[r²SCAN] Al₃Mn₄W₂C₃ [#15]: largest on-site spin moment (sphere-integrated) = 2.68 Bohr magnetons, relative energy of the lowest-lying non-altermagnetic spin structure (lowest altermagnet taken as zero) = -18 meV per magnetic atom
[r2SCAN+U] Ti₁₁LaO₂₀ [#2]: largest on-site spin moment (sphere-integrated) = 0.64 Bohr magnetons
[r2SCAN+rVV10] GdKSe₂ [#166]: largest on-site spin moment (sphere-integrated) = 6.99 Bohr magnetons
[r2SCAN+U] CoO₂ (cobalt(IV) oxide) [#12]: largest on-site spin moment (sphere-integrated) = 0.72 Bohr magnetons
[r²SCAN] GdMg3 [Fm-3m]: largest on-site spin moment (sphere-integrated) = 7.43 Bohr magnetons
[r2SCAN+U] NaCoFeF6 [P-31c]: largest on-site spin moment (sphere-integrated) = 4.10 Bohr magnetons
[r²SCAN] MnTi4N5 [I4/mmm]: largest on-site spin moment (sphere-integrated) = 3.42 Bohr magnetons
[r2SCAN+rVV10] UZr2S6 [P-31m]: largest on-site spin moment (sphere-integrated) = 1.79 Bohr magnetons
[r2SCAN+rVV10] UHgAgBr₆ [#163]: largest on-site spin moment (sphere-integrated) = 2.55 Bohr magnetons
[r²SCAN] Co2Rh4Ir3 [C2/m]: largest on-site spin moment (sphere-integrated) = 2.10 Bohr magnetons
[r²SCAN] ScFeGe [P-62m]: largest on-site spin moment (sphere-integrated) = 2.79 Bohr magnetons; vs experiment: ordered moment 0.53 μB (hexagonal Fe2P-type, single crystal, for Fe, 4 K, single-crystal neutron diffraction)
[r²SCAN] Rh₃Cr [#221]: largest on-site spin moment (sphere-integrated) = 2.85 Bohr magnetons
[r²SCAN] B2 RhMn: largest on-site spin moment (sphere-integrated) = 3.90 Bohr magnetons; vs experiment: RhMn (tetragonal CuAu (L1_0) type, P4/mmm): ordered moment 2.3 μB (for Mn, 77 K, neutron diffraction)
[r²SCAN] Ag₂FeSc₈ [#12]: largest on-site spin moment (sphere-integrated) = 1.22 Bohr magnetons
[r²SCAN] Rh₂MnZr₃ [#123]: largest on-site spin moment (sphere-integrated) = 3.51 Bohr magnetons
[r²SCAN] Yb2Cr2C3 [C2/m]: largest on-site spin moment (sphere-integrated) = 0.70 Bohr magnetons
[r2SCAN+U] CuTeF₆ [#2]: largest on-site spin moment (sphere-integrated) = 0.80 Bohr magnetons
[r2SCAN+U] MoGa₂MnO₆ [#15]: largest on-site spin moment (sphere-integrated) = 4.23 Bohr magnetons
[r²SCAN] SrPdVO5 [P-1]: largest on-site spin moment (sphere-integrated) = 0.59 Bohr magnetons, relative energy of the lowest-lying non-altermagnetic spin structure (lowest altermagnet taken as zero) = -145 meV per magnetic atom
[r²SCAN] Sc6CuIn5 [Cmmm]: largest on-site spin moment (sphere-integrated) = 0.27 Bohr magnetons
[r²SCAN] Co₄CaP₂ [#136]: largest on-site spin moment (sphere-integrated) = 1.22 Bohr magnetons, splitting between spin-up and spin-down bands averaged over the top 1 eV of filled states = 0.017 eV, mean spin splitting ⟨ΔEs⟩ of the empty bands (lowest 1 eV) = 0.034 eV, maximal spin polarization P of the charge current = 0.0 %, relative energy of the lowest-lying non-altermagnetic spin structure (lowest altermagnet taken as zero) = 0.3 meV per magnetic atom
[r²SCAN] zeta-dimanganese nitride: largest on-site spin moment (sphere-integrated) = 3.20 Bohr magnetons, relative energy of the lowest-lying non-altermagnetic spin structure (lowest altermagnet taken as zero) = -36 meV per magnetic atom; vs experiment: ordered moment 1.6 μB (orthorhombic, for Mn, 120 K)
[r2SCAN+rVV10] Pu₂HgBr₆ [#12]: largest on-site spin moment (sphere-integrated) = 4.81 Bohr magnetons
[r²SCAN] Ti6PdSn2 [P-62m]: largest on-site spin moment (sphere-integrated) = 0.93 Bohr magnetons
[r2SCAN+U] BiCrO₃ (bismuth chromite) [#14]: largest on-site spin moment (sphere-integrated) = 2.36 Bohr magnetons, relative energy of the lowest-lying non-altermagnetic spin structure (lowest altermagnet taken as zero) = -27 meV per magnetic atom; vs experiment: BiCrO3 (C2/c): ordered moment 2.55 μB (for Cr, by neutron diffraction)
[r2SCAN+U+rVV10] CdI2-type vanadous chloride: largest on-site spin moment (sphere-integrated) = 2.47 Bohr magnetons
[r2SCAN+U] V₃CrMg₂O₁₁ [#2]: largest on-site spin moment (sphere-integrated) = 2.33 Bohr magnetons
[r²SCAN] Ca2RhSnO6 [P21/c]: largest on-site spin moment (sphere-integrated) = 0.50 Bohr magnetons, relative energy of the lowest-lying non-altermagnetic spin structure (lowest altermagnet taken as zero) = -10 meV per magnetic atom
[r²SCAN] Al₂Fe₂YB [#123]: largest on-site spin moment (sphere-integrated) = 1.80 Bohr magnetons, relative energy of the lowest-lying non-altermagnetic spin structure (lowest altermagnet taken as zero) = -100 meV per magnetic atom
[r2SCAN+U] WMnO₃F₂ [#63]: largest on-site spin moment (sphere-integrated) = 4.17 Bohr magnetons, relative energy of the lowest-lying non-altermagnetic spin structure (lowest altermagnet taken as zero) = -2.1 meV per magnetic atom
[r2SCAN+rVV10] UBi₃Rb₄Te₈ [#166]: largest on-site spin moment (sphere-integrated) = 2.76 Bohr magnetons
[r2SCAN+U] Tl2Ba2Ca3Cu4O12 [I4/mmm]: largest on-site spin moment (sphere-integrated) = 0.55 Bohr magnetons